DFT results

compound; space group; case; method; formation energy [eV per atom]; lab value
CrRuAs; P-62m; -; r²SCAN; -0.3; -
orthorhombic K2MgS2; Ibam; -; r²SCAN; -1.5; -
monoclinic Na2Nb4O11; Cm; -; r²SCAN; -2.8; -
Mg2Al2SbSe5; P-3m1; -; r²SCAN+rVV10; -1.1; -
hexagonal La5Pb3Sb; P63/mcm; -; r²SCAN; -0.9; -
orthorhombic Li4Fe2Ti2O9; Cmmm; -; r²SCAN+U; -2.5; -
hexagonal Th3PaSb5; P63/mcm; -; r²SCAN+rVV10; -0.9; -
WP2; C2/m; -; r²SCAN; -0.4; -
orthorhombic NbNS; Pmmn; -; r²SCAN; -1.0; -
cubic LaGdRu6C2; Fm-3m; -; r²SCAN; -0.1; -
cubic Ca3Pd8Sn3; Pm-3m; -; r²SCAN; -0.6; -
orthorhombic Li4HfO4; Cmcm; -; HSE; -2.5; -
hexagonal Ti3Nb3Ga2B; P-62m; NM calculation; r²SCAN; -0.4; -
tetragonal TlCuSe2; I-42d; -; r²SCAN+rVV10; -0.3; formation enthalpy = -97.91 kJ/mol, or -0.2537 eV/atom (298 K, EMF with Cu4RbCl3I2 solid electrolyte)
La4Tc3O12; R-3; -; r²SCAN; -2.8; -
tetragonal RbTlSe2; I4/mcm; -; r²SCAN; -0.8; -
tetragonal Mg2Cu; I4/mcm; -; r²SCAN; -0.1; Mg2Cu (Fddd): formation enthalpy = -6.95 kcal/mol (298 K)
hexagonal NaSnN; P63mc; -; vdW-DF3-opt2; -0.2; -
tetragonal Co4Mn5S8Cl2; P-4m2; -; r²SCAN+rVV10; -0.9; -
trigonal SrBiRuO6; P-31m; -; r²SCAN; -1.5; -
tetragonal Fe2BeB2; P4/mbm; -; GGA-PBEsol; -0.5; -
hexagonal SrPtAs; P63/mmc; -; r²SCAN+rVV10; -1.1; -
K2Fe2O(AsO4)2; P-1; -; r²SCAN+U; -1.7; -
NaCrBr3; Pnma; -; HSE06+D3; -1.4; -